According to r²SCAN, MgB2S4 (space group I-4, tetragonal) has a density of 2.51 g/cm³, an energy above competing phases of 42 meV/atom and a cohesive energy of 4.49 eV/atom.

At the r²SCAN level, Au2PdTa (space group Pmmn, orthorhombic) shows a density of 17.11 g/cm³, an energy above competing phases of 41 meV/atom, a cohesive energy of 4.89 eV/atom and a states at Fermi level of 0.53 per eV per atom.

At the Boltzmann equation in r²SCAN level, TiNa2N2 (space group C2/c, monoclinic) (temperature: 300) shows a mean lattice thermal conductivity in r2SCAN at 300 K of 6.78 W/(m K).

At the GGA-PBEsol level, Sc2Se3 (scandium(III) selenide) (space group R-3, rhombohedral) shows a static permittivity of 24.

At the r²SCAN+rVV10 level, TiCsI3 (space group P63/mmc, hexagonal) shows a net moment of 0.0 μB per atom.

At the r²SCAN+rVV10 level, K3BN2 (space group R-3m, rhombohedral) shows a net moment of 0.0 μB per atom.

According to r²SCAN's harmonic phonons, and in part a learned potential's expansion of a structure that it relaxed and DFT didn't, β-NaFeO2-type lithium thiogallate has a zero-point shift of the gap, with r2SCAN's phonons of -254 meV, a shift of the gap at 300 K from the static crystal's, with r2SCAN's phonons of -459 meV and a change of the gap with temperature near 300 K, with r2SCAN's phonons of -1.073 meV/K.

According to HSE, TlC2O2 (space group Fmmm, orthorhombic) has a calculated least direct gap of 3.32 eV.

At the r²SCAN level, Mo2RuB2 (space group Immm) shows an energy of formation of -0.4 eV per atom.

At the PBEsol, Reuss's bound at 300 K level, GaNb4ScSi3 (space group P-1, triclinic) shows a Reuss bulk modulus at 300 K by PBEsol of 166 GPa.

When MoO3 (orthorhombic alpha-MoO3, Pnma) is measured, the smallest direct gap is 3.2 eV (nanostructure, diffuse reflectance spectroscopy). According to HSE, MoO3 (molybdenum trioxide) (space group C2221, orthorhombic) has a calculated least direct gap of 1.63 eV.

At the HSE level, Sr2TlSbO6 (space group R3, rhombohedral) shows a net moment of 0.0 μB per atom.